CaSc₂FeO₆ [R3̄]
functional: hybrid DFT (HSE06)
volume: 11.7 Å³ per atom

Fe₃Cu₄ [R3]
functional: DFT (r2SCAN)
volume: 11.8 Å³ per atom

BaSrCrNbO₆ [F4̄3m], spin-polarized, FM
functional: DFT (PBEsol)
volume: 12.4 Å³ per atom

Co₆Al₅Si [Cmmm]
functional: SevenNet-l3i5 (machine-learned potential)
volume: 11.5 Å³ per atom

Ag3PO4 [P-43n], -0.8% uniaxial strain along [001]
functional: DFT (PBEsol)
volume: 13.3 Å³ per atom
measured: unstrained Ag3PO4 (P-43n): volume = 13.68 Å³/atom (diffraction)

La3Ga5SnO14 [P321], -3% biaxial strain in the (0001) plane
functional: PET-OMAD-S (machine-learned potential)
volume: 13.1 Å³ per atom
measured: unstrained La3Ga5SnO14 (P321): volume = 13.19 Å³/atom (diffraction)

C₄H₂₀Cl₆Ir₂O₆ [P1̄], (001) plane strained biaxially by +1.6%
functional: r2SCAN+D3(BJ)
volume: 11.1 Å³ per atom

LiNbO3-type magnesium titanate, +1.5% [11̄00] uniaxial strain
functional: hybrid DFT (HSE06)
volume: 10.2 Å³ per atom
measured: unstrained MgTiO3 (R-3): volume = 10.25 Å³/atom (diffraction)

LaHfNO₂ [Pmma], at p = 5 GPa
functional: DFT (PBEsol)
volume: 13.5 Å³ per atom

SnGaF₅ [Immm]
functional: DFT (PBEsol)
volume: 15.9 Å³ per atom

Ba4Mg3Zn [P4/mmm], +2.4% biaxial strain in the (001) plane
functional: r2SCAN+SOC
volume: 40.5 Å³ per atom

Rb₃OsSe₄ [I4/mmm]
functional: DFT (PBEsol)
volume: 30.4 Å³ per atom

Ge₃ZnS₃Se [R3m]
functional: DFT (PBEsol)
volume: 18.8 Å³ per atom

Hf3B4 [Immm]
functional: PET-OMat-S (machine-learned potential)
volume: 11.6 Å³ per atom

Bi₂Si₃O₉ [P6₃/m], at p = 2 GPa
functional: DFT (PBEsol)
volume: 13.3 Å³ per atom

Mn2NiWO6 [R3]
functional: PBE+U
volume: 11.5 Å³ per atom

MnCo₂Fe₉ [P4/mmm]
functional: hybrid DFT (HSE06)
remark: doubtful: the cell isn't fully relaxed
volume: 12.8 Å³ per atom

GeSeTe [Immm], at p = 3 GPa
functional: r2SCAN+D3(BJ)-ATM
volume: 27.7 Å³ per atom

MgCdTe2 [P-4m2]
functional: MACE-MPA-0 (machine-learned potential)
volume: 35.7 Å³ per atom

Sc₂InP [R3̄m]
functional: DFT (PBEsol)
volume: 21.2 Å³ per atom

Ba4Bi2S [I4/mmm]
functional: r2SCAN+D4
volume: 44.6 Å³ per atom

UAuSb₂ [P4/nmm], (001) plane strained biaxially by +3%
functional: SevenNet-0 (machine-learned potential)
volume: 24.4 Å³ per atom

Ti₅C₃P₂ [R3̄m]
functional: DFT (PBEsol)
volume: 11.8 Å³ per atom

Cd2CuC10N4O8H14Cl4 [P-1]
functional: DFT (PBEsol)
volume: 12.3 Å³ per atom
measured: volume = 12.39 Å³/atom (190 K, diffraction)

face-centered cubic iridium
functional: GFN1-xTB (tight binding)
volume: 15.2 Å³ per atom
measured: volume = 14.15 Å³/atom (diffraction)

Fe₅Al₃ [Im3̄m], (001) plane strained biaxially by -1%
functional: DFT (LDA)
volume: 10.7 Å³ per atom

Zn₈S₆TeSe [Pm]
functional: Stillinger-Weber (force field)
volume: 21.4 Å³ per atom

SnPb₂STe₂ [C2/m], Immm ordered phase
functional: DFT (r2SCAN)
volume: 31.5 Å³ per atom

Pb₂Sn₂MgS₅ [R3m]
functional: MACE-MPA-0 (machine-learned potential)
volume: 24.5 Å³ per atom

tungsten hexachloride [R3̄], at p = 1.5 GPa
functional: HSE06+D3
volume: 24.6 Å³ per atom
measured: WCl6 (R-3) at ambient pressure: volume = 25.50 Å³/atom (diffraction)

Pt₄Cd₃Al [I4/mmm]
functional: SevenNet-0 (machine-learned potential)
volume: 16.9 Å³ per atom

CdTeMoO₆ [P4̄2₁m], +1% [110] uniaxial strain
functional: r2SCAN+rVV10
volume: 13.9 Å³ per atom
measured: unstrained CdTeMoO6 (P-421m): volume = 14.05 Å³/atom (diffraction)